Computed values

B2NP (space group P-6m2), at 2 GPa by HSE06@PBE → calculated direct band gap 0.736 eV
Pt$_{3}$Cs$_{2}$S$_{2}$Se$_{2}$ (space group Fmm2, #42), -3% uniaxial strain along [100] by SevenNet-l3i5 (machine-learned potential) (remark: without LO-TO splitting) → ω$_{max}$(Γ) 305 cm⁻¹
HfTa2Nb3C6 (space group Cm) by PET-MAD-S 1.6 (machine-learned potential) → lowest zone-center optical phonon frequency (negative if imaginary) 90.84 cm⁻¹
YbPdBi (space group F-43m) by DFT-PBEsol → calculated bandgap energy 0.00 eV
Ti$_{2}$CaO$_{5}$ (space group Cmcm, #63) by DFT-PBE → calculated bandgap energy 2.86 eV
Mn3Co3AsP2 (space group P-6) by DFT-PBEsol (remark: doubtful) → spin polarisation in the vicinity of the Fermi level -50.64 %
CuLiBr$_{2}$ (space group P4/mmm, #123) by SevenNet-l3i5 (machine-learned potential) → elastic stiffness coefficient c$_{44}$ 17.76 GPa
GeS (space group R3m, #160), -1% biaxial strain in the (0001) plane by rev-vdW-DF2 → a 3.760 Å, c-axis length 9.953 Å, ρ$_{calc}$ 4.280 g cm⁻³, mean nearest-neighbour distance 2.543 Å, minimum first-shell distance around Ge 2.543 Å, largest Ge–ligand distance in the first coordination shell 2.543 Å [measured: unstrained GeS (amorphous): density 3.31 g/cm³ (red-brown form, specific gravity)]
BeZrSi (space group P6$_{3}$/mmc, #194), -3% biaxial strain in the (11-20) plane, other dimensions held by DFT-PBEsol (remark: without LO-TO splitting) → ω$_{max}$(Γ) 743 cm⁻¹
CoMnLi$_{2}$As$_{2}$ (space group P$\bar{4}$m2, #115), +2.4% biaxial strain in the (001) plane by DFT-PBEsol (remark: doubtful) → magnetization M 0.23 Bohr magnetons per atom
Cu2ScN2I (space group I-4m2) by BLYP → lowest zone-center optical phonon frequency (negative if imaginary) 93.90 cm⁻¹
GeSiN2O (space group Cm), +2% uniaxial strain along [010] by DFT (LDA) → CBM effective mass 0.58 m_0
MoTi (space group Cmmm, #65) by DFT-PBEsol → formation enthalpy -0.09 eV/atom
Sn$_{2}$GaAu$_{2}$Sb (space group P$\bar{4}$m2, #115) by DFT-PBEsol → ρ$_{calc}$ 9.631 g cm⁻³, mean nearest-neighbour distance 2.824 Å, a 4.630 Å, c-axis length 6.618 Å, mean distance between the gallium site and the 4 closest atoms 2.777 Å
Sn$_{2}$ScKO$_{6}$ (space group Amm2, #38) by DFT-PBE (remark: doubtful: it includes the strain energy of another functional's geometry) → formation enthalpy -1.87 eV/atom
PdBrCl (space group Cc), +2% uniaxial strain along [100] by rev-vdW-DF2 → harmonic average of the effective mass of holes over crystal directions 1.888 m_0, E(ε) − E(0) 0.532 meV per atom, uniaxial stress (+ tensile, − compressive) 0.445 GPa
Nb$_{2}$TaTi (space group Pmmm, #47), on the lattice of TiTaW2 by LAK → near-Fermi-level density of states (DOS, window half-width ≈ 0.2 eV) 1.371 states/eV per atom, average electron speed at the Fermi level 4.624 10⁵ m/s
L10 NiPd (space group P4/mmm, #123) by DFT-PBEsol → a 2.660 Å, c-axis length 3.559 Å, ρ$_{calc}$ 10.88 g cm⁻³, mean nearest-neighbour distance 2.590 Å
2H-WSe$_{2}$, -1% biaxial strain in the (0001) plane by DFT (LDA) → harmonic average of the effective mass of holes over crystal directions 0.723 m_0 [measured: WSe2 (monolayer, P63/mmc): hole mass 0.45 m_e (monolayer, temperature dependence of Shubnikov-de Haas oscillation amplitude)]
MoNbC$_{2}$ (space group P4/mmm, #123) by DFT-PBEsol → volume 10.6 Å^3/atom
ZrGeSiO$_{6}$ (space group P2, #3) by DFT-PBE → mean distance between the zirconium site and the 4 closest atoms 1.949 Å
LuNaS$_{2}$ (space group R$\bar{3}$m, #166) by DFT (r2SCAN) → harmonic average of the effective mass of holes over crystal directions 0.527 m_0
ordered In$_{0.5}$Ga$_{0.5}$P$_{0.5}$As$_{0.5}$ (space group R3m, #160), +1% biaxial strain in the (0001) plane by GLLB-SC → calculated direct band gap 0.545 eV
Ge$_{2}$ZrSiO$_{6}$ (space group Pmm2, #25) by DFT (r2SCAN) → harmonic average of the effective mass of holes over crystal directions 0.600 m_0